DFT results

Calculations on GaAl4AsSb4 [No. 1] with PET-OMat-S+D3(BJ) (machine-learned potential) yield an elastic Debye temperature of 288.2 K.

With DFT (PBEsol), we obtain for the (110) surface of AlN [F-43m] (10.8 Å film) a surface energy of 2.4 J/m2.

Calculations on Al3GaO6 [Cm] with DFT (PBEsol) yield a mean distance from Al to its 4 nearest neighbours of 1.857 Å and a mean distance from Ga to its 4 nearest neighbours of 1.831 Å.

When the (100) surface of Ga2O3 (C2/m) is measured, the electron affinity is 4 eV (single crystal, (100) face, photoemission spectroscopy). Calculations on β-gallium oxide (100) (18.2 Å slab) with HSE06@PBE yield an electron affinity of 4.7 eV.

Calculations on InAlO3 (10-10) [No. 194] (5.6 Å slab) with PBEsol+D3 (remark: doubtful: it includes the strain energy of another functional's geometry) yield a surface energy of 1.3 J/m2.

Calculations on a neutral N vacancy (VN) (site 1 of 4) in Hf4TiCN4 [No. 8] (30-atom supercell, elemental reference states) with DFT (PBE) yield a formation energy of 2.7 eV.

With DFT (PBE), we obtain for neutral antisite Co on the As sublattice (CoAs) in modderite (cobalt arsenide) (simulation box of 32 atoms) a mean outward shift of the defect site's first shell of neighbours of 0.058 Å and a largest shift of a host atom of 0.140 Å.

Calculations on CsCl-type LiAg (110) (6.7 Å slab) with DFT (PBE) yield a work function of 3.6 eV.

Calculations on Li9Al4 (110) [No. 2] (13.0 Å slab) with DFT (PBE) yield a mean distance to the nearest neighbour of 2.700 Å, a distance between the film's outermost nuclei of 12.84 Å and a shortest distance between two atoms of 2.626 Å.

With DFT (PBEsol), we obtain for neutral antisite K on the Mg sublattice (KMg) in RbKMg2F6 [No. 123] (simulation box of 30 atoms) a mean outward shift of the defect site's first shell of neighbours of 0.247 Å and a largest shift of a host atom of 0.297 Å.

With PBE0, we obtain for MgHgZn4O6 [Cm] a calculated band gap of 2.2 eV.

Calculations on a neutral Sn vacancy in SnSi2 [Cm] (30-atom cell, Sn-rich) with DFT (r2SCAN) (remark: doubtful: it includes the strain energy of another functional's geometry) yield a formation energy of 3.9 eV.

Calculations on PtTe [P63/mmc] with DFT (r2SCAN) (remark: doubtful) yield a mean Fermi velocity of 6.514 10⁵ m/s.

In the lab, bulk Hf (hcp, P63/mmc) shows a band gap of 0 eV (a metal, no gap). With DFT (PBE), we obtain for hcp hafnium (11-20) [No. 194] (4.8 Å slab) a calculated band gap of 0.0 eV.

Calculations on GeSi5 (11-20) [No. 156] (5.8 Å layer with hydrogen surface passivation) with HSE06@PBE yield a calculated band gap of 2.2 eV.

Calculations on In5GaSe6 [No. 8] with PBE+D3(BJ) yield a calculated smallest direct gap of 0.324 eV.

With HSEsol, we obtain for Hf substituting for Y in YCuZnP2 [P3m1] (1 in 6) (remark: doubtful) a net spin moment of the cell of 0.493 μB and a largest spin moment on one atom of 0.075 μB.

Calculations on a sheet of BP [P63/mmc] (2 layers) with DFT (PBE) yield an electron effective mass of 0.09 m_e.

When undoped Si3N4 (amorphous) is measured, the band gap is 5.0 eV (298 K). With DFT (PBE), we obtain for Se incorporated on the N sublattice (SeN) in willemite-II silicon nitride [No. 220] (1/16 substitution) a calculated widest gap near the Fermi level of 2.034 eV and a calculated gap between filled and empty levels of 0.000 eV.

Calculations on a two-dimensional structure of WSeTe [No. 164] (4-layer-thick film) with HSE06@PBE yield a calculated band gap of 1.0 eV.

As measured, undoped AgCl (Fm-3m) has a band gap of 3.2 eV (indirect). With DFT (r2SCAN), we obtain for a neutral Cl vacancy (VCl) in rocksalt silver chloride (simulation box of 32 atoms) a calculated widest gap near the Fermi level of 1.987 eV and a calculated gap between filled and empty levels of 0.000 eV.

Calculations on Zn incorporated on the Pd sublattice (ZnPd) in NdPd2Si2 [No. 139] (25% Zn doping, +1.6% biaxial strain in the (001) plane) with DFT (PBEsol) yield a lattice constant a of 4.203 Å, a lattice constant c of 9.908 Å, a mean distance from the doped site to its 4 nearest neighbours of 2.495 Å and a change in volume per atom of 0.242 %.

Calculations on ScNbO4 (scandium niobate) [No. 36] with DFT (r2SCAN) (remark: doubtful) yield a hole mass (harmonic mean over directions) of 2.439 m_e.

With DFT (r2SCAN), we obtain for the (110) surface of Mn2GaAl [Pmmm] (6.5 Å film) a work function of 4.7 eV.

With PET-OMat-S (machine-learned potential), we obtain for Zn2Cd2SSeTe2 [No. 6] a volume of 29 Å³/atom.

Calculations on a neutral Se vacancy (VSe) in a sheet of Al2SeS (simulation box of 36 atoms) with HSE03 yield a calculated widest gap near the Fermi level of 1.846 eV and a calculated gap between filled and empty levels of 1.846 eV.

With DFT (PBE), we obtain for BaCuP (11-20) [No. 194] (8.2 Å slab) an ionization potential of 2.4 eV.

With DFT (LDA), we obtain for the (100) surface of InGaP2 [Pmn21] (6.1 Å film) (remark: doubtful: it includes the strain energy of another functional's geometry) a surface energy of 0.8 J/m2.

With MACE-MPA-0 (machine-learned potential), we obtain for a neutral Ba vacancy (VBa) in BaZrO3 (barium zirconate) [No. 65] (biaxially strained by +0.8% in the (110) plane, supercell of 30 atoms, pure-element chemical potentials) a formation energy of 7.8 eV.

Calculations on Ga2AlAs2Sb (11-20) [No. 156] (6.2 Å slab) with DFT (LDA) yield an ionization potential of 5.2 eV.

Calculations on a neutral Te vacancy (VTe) (site 1 of 3) in Ge5S2Te3 [No. 8] (simulation box of 30 atoms) with DFT (LDA) yield a calculated gap between filled and empty levels of 0.101 eV.

With DFT (PBE), we obtain for NaLi2Ag2F5 [No. 44] a mean distance from Li to its 6 nearest neighbours of 2.266 Å.